Within TASK, B₂Al₄As₅P (space group P3m1) is found to have a harmonic mean of the directional hole effective masses of 0.298 m_e. Within MACE-MPA-0 (machine-learned potential), Ti₆PtIn (space group Pm3̄) (remark: without LO-TO splitting) is found to have a highest Γ-point phonon frequency of 276 cm^-1. Within LDA+U, Ruddlesden-Popper Sr₂TiO₄ (space group I4/mmm) (+4.5% shear, axes [110] and [001]) is found to have a calculated bandgap energy of 2.3 eV. As measured, unstrained Sr2TiO4 (I4/mmm) has a band gap of 3.5 eV (powder, UV-Vis against BaSO4). paraelectric LiNbO₃ (space group R3̄c) was studied in r²SCAN+SOC, where its average volume per atom equals 11 Å³/atom. In the lab, it shows a volume of 10.29 Å³/atom (diffraction). Within BLYP, MgPb₃S₃Se (space group R3m) ((0001) in-plane biaxial strain of +1.5%) is found to have a calculated bandgap energy of 0.9 eV. Within r²SCAN+D3(BJ), C7H5Cl2NO2 (space group P-1) (remark: doubtful) is found to have an average electron effective mass of 3.46 m_e. SiO₂ (space group P6₃22) (uniaxial strain ∥ [11̄00]: -3%) was studied in Vashishta (force field), where its strain energy equals -0.709 meV atom⁻¹ and its tension-positive uniaxial stress equals -2.416 GPa. Within r²SCAN+D3(BJ), RuN₃O₃Cl (space group P6₃mc) is found to have a harmonic mean of the directional hole effective masses of 2.105 m_e. Within PBEsol, MnNi₁₂Ag₃ (space group P4/mmm) is found to have a transverse wave speed cT in a polycrystalline solid of 2.933 km/s and a Debye temperature from elastic wave velocities of 431.1 K. Cu₂CoGeTe₄ (space group I4̄2m) was studied in PET-OMat-S (machine-learned potential) (remark: not the ground state), where its average volume per atom equals 27 Å³/atom. BeHgZn₃Se₅ (space group C2) (Imm2 ordering, 40% unlike pairs) was studied in PBEsol (remark: doubtful: it relaxed to a cell whose proportions differ from the given one's by over 8%), where its average volume per atom equals 22 Å³/atom. Within LDA, CSi₄ (space group I4₁/amd) is found to have an average volume per atom of 15 Å³/atom. Within PBEsol, TaMnPd6 (space group P4/mmm) is found to have a ΔEf of -0.4 eV atom⁻¹. Within HSEsol, Be₂BO₃H (space group R3̄c) is found to have a calculated bandgap energy of 7.5 eV. Within HSE06, BeHgCuS₃ (space group Imm2) is found to have a density of states within about 0.2 eV of the Fermi energy of 0.216 states/eV per atom. Within LDA, HfZn (space group P4/nmm) is found to have an average volume per atom of 17 Å³/atom. Within PET-OMat-S (machine-learned potential), TaWS₅ (space group C2/c) (3 GPa) is found to have an average volume per atom of 21 Å³/atom. ordered HfSTe₀.₅Se₀.₅ (space group Imm2) (constrained to the Re₂S₂TeSe lattice) was studied in PBEsol, where its calculated bandgap energy equals 0.0 eV. Ti₂PdNi₃Al₂ (space group P3m1) (uniaxial strain ∥ [11̄00]: -2%) was studied in r2SCAN, where its cell parameter a equals 3.986 angstrom, its c lattice constant equals 7.840 angstrom, its D_calc equals 6.570 g/cm^3, its avg. NN distance rNN equals 2.420 angstrom, its d_min(Pd–first shell) equals 2.466 angstrom and its longest Pd–X distance (X = first-shell neighbor) equals 2.758 angstrom. Within r²SCAN+D3(BJ), KHBr₂ (space group R3̄m) is found to have an average volume per atom of 35 Å³/atom. CoPd₃Fe₃ (space group R3m) was studied in r2SCAN, where its average volume per atom equals 13 Å³/atom. Within DD-r²SCANH, BaHfTa₂O₈ (space group P3̄m1) is found to have a calculated bandgap energy of 7.6 eV. Within HSE06, ordered Mg₀.₅Cd₀.₅S₀.₅Te₀.₂₅Se₀.₂₅ (space group Pm) is found to have an average volume per atom of 27 Å³/atom. Within r2SCAN, Ir₃Al (space group I4/mcm) (5 GPa) is found to have a cell parameter a of 5.218 angstrom, a c lattice constant of 8.145 angstrom, a D_calc of 18.08 g/cm^3, an avg. NN distance rNN of 2.523 angstrom, a d_min(Al–first shell) of 2.494 angstrom and a longest Al–X distance (X = first-shell neighbor) of 2.609 angstrom. Pb3Sn3S4Se2 (space group P3m1) (-1% uniaxial strain along [11-20]) was studied in HSE06, where its tension-positive uniaxial stress equals -0.505 GPa. BaGe₃Te₄ (space group Pm) ((100) in-plane biaxial strain of +1.5%) was studied in r2SCAN, where its cell parameter a equals 4.601 angstrom, its b lattice parameter equals 4.382 angstrom, its c lattice constant equals 13.14 angstrom, its D_calc equals 5.462 g/cm^3, its avg. NN distance rNN equals 2.831 angstrom and its d_min(Ba–first shell) equals 3.412 angstrom. Within HSE06, La₂YScO₆ (space group P6̄m2) is found to have a ΔEf of -3.4 eV atom⁻¹. Lu₃C₂ (space group P3̄m1) was studied in PBEsol (remark: without LO-TO splitting), where its highest Γ-point phonon frequency equals 540 cm^-1. Within r²SCAN+D3(BJ), Ca₂PbI₆ (space group P3̄1m) is found to have a ΔEf of -1.7 eV atom⁻¹. C₁₈H₁₆Cl₂N₄Pd (space group P1̄) (2 GPa) was studied in HSE06+D3, where its calculated bandgap energy equals 4.2 eV. FeAu₉Cu₂ (space group P4/mmm) (constrained to the FePt₉Cu₂ lattice) was studied in PBEsol, where its net magnetic moment μ equals 0.2 μB/atom. orthorhombic MgSiN₂ was studied in HSE06, where its strong-absorption onset (α = 10 μm⁻¹) equals 6.779 eV, its reflectivity at 589 nm equals 10.48 %, its refractive index n (λ = 589 nm) equals 1.958, its extinction coefficient κ (λ = 589 nm) equals 0.000, its refractive index n (λ = 193 nm) equals 2.495 and its extinction coefficient κ (λ = 193 nm) equals 0.070.